Calculated properties

trigonal HfTaFe₄ intermetallic in P-3m1 was studied in r2SCAN meta-GGA, where its modulus of elasticity in shear equals 96 GPa and its modulus of elasticity equals 242 GPa.

Within r2SCAN meta-GGA, cubic ScCoNiSn intermetallic in F-43m is found to have a ΔHf of -0.5 eV per atom.

orthorhombic barium zinc oxide BaZn₂O₃ in Cmc2₁ was studied in r2SCAN meta-GGA, where its weighted surface energy of the Wulff shape equals 0.85 J m⁻², its Wulff area fraction of the main facet family equals 32 %, its flatness of the equilibrium crystal shape equals 1.2 and its 5 nm particle formation energy equals -1.942 eV per atom.

Within r²SCAN+rVV10, tetragonal lead telluride PbTe₂ in I4/mcm is found to have a bulk modulus B of 44 GPa.

Nb3Ge2 in P4/mbm was studied in r2SCAN meta-GGA, where its total magnetic moment per atom equals 0.0 Bohr magnetons per atom.

The (001) surface of LiMn2N3 in Cmc21 was studied in r2SCAN meta-GGA (remark: on the LiMn2 side of (001), with the saddle 0.02 eV below the gas), where its dissociative adsorption barrier of gas-phase H₂O (r2SCAN) equals 0.00 eV.

cubic niobium(III) nitride in Fm-3m was studied in r2SCAN meta-GGA, where its bulk modulus B equals 326 GPa. In the lab, it shows a bulk modulus of 319 GPa (on a polycrystal).

Within r²SCAN0, Sr23BeHf4O32 in Cm is found to have a total magnetic moment per atom of 0.0 Bohr magnetons per atom.